Simulation summary

crystal  space group  system  measured  theory  remark  result
Nb2Ni4Al3Ge3  I4/mmm  -  -  HSE06  -  atomic volume 13 Å^3/atom
Cd3Zn3Se2Te4  Cm  -  -  MACE-MPA-0 (machine-learned potential)  without LO-TO splitting  highest Γ-point phonon frequency 183 cm-1
Ba2ScTaO6  P4/mmm  -  -  SOGGA  -  shear modulus (VRH average) 101.3 GPa; VRH Young's modulus 251.3 GPa; C11 284.3 GPa; C12 97.74 GPa; C13 87.40 GPa
In2Se  R-3m  -  -  PBEsol  -  theoretical band gap E_g 0.0 eV
MgPt2In  Fm-3m  -  -  SevenNet-0 (machine-learned potential)  -  ΔH_f -0.7 eV per atom
Ni3Ag  Pm-3m  -  -  PBEsol  without LO-TO splitting  highest Γ-point phonon frequency 269 cm-1
Ga5P2As3  I-4m2  -  -  r2SCAN  -  ρ_calc 4.859 g/cc; mean nearest-neighbor separation 2.410 Å; a-axis lattice constant 3.946 Å; cell parameter along the c axis 27.89 Å; mean Ga-site bond distance (CN = 4) 2.416 Å
Mn6N  P-31m  -  -  SevenNet-l3i5 (machine-learned potential)  without LO-TO splitting  highest Γ-point phonon frequency 754 cm-1
Ba3SSe2  C2/c  -  -  PET-OMAD-S (machine-learned potential)  -  ΔH_f -2.1 eV per atom
Tl3AsSe3  R3m  at 1.5 GPa  Tl3AsSe3 (R3m) at ambient pressure: volume = 28.50 Å³/atom (diffraction)  OFR2  -  atomic volume 27 Å^3/atom
Cd3HgZn2Te6  Cm  +3% biaxial strain in the (100) plane, other dimensions held  -  r²SCAN+SOC  -  theoretical direct band gap 0.467 eV
2H-SnS2  P-3m1  -  band gap = 2.1 eV (n-type)  DD-r²SCANH  -  theoretical band gap E_g 2.6 eV
SrAl  Cmcm  -  -  WC  -  density of states within about 0.2 eV of the Fermi energy 0.889 states/eV per atom; average Fermi velocity 3.271 10⁵ m/s
ZrN  P-62m  +2.4% biaxial strain in the (0001) plane, other dimensions held  -  PET-OMAD-S (machine-learned potential)  -  energy relative to the unstrained structure 21.69 meV atom⁻¹; mean in-plane stress (negative in compression) 10.78 GPa
BaSbO3  R-3  -2.25% biaxial strain in the (11-20) plane, other dimensions held  unstrained BaSbO3 (breathing-distorted cubic perovskite, Fm-3m): highest zone-centre phonon = 672 cm⁻¹ (powder, Raman scattering)  r2SCAN  without LO-TO splitting  highest Γ-point phonon frequency 639 cm-1
Ba2MgO3  Immm  -  -  r2SCAN  -  theoretical band gap E_g 2.4 eV